r2SCAN gives Bi2O3 [P32] a high-frequency dielectric constant ε$_∞$ (r2SCAN) of 4.63.

r2SCAN predicts that α-cristobalite aluminium orthophosphate has a high-frequency dielectric constant ε$_∞$ (r2SCAN) of 2.15. Measurements on AlPO4 (P3221) find an electronic permittivity of 2.32 (in the basal plane, optical value quoted from Weber's handbook).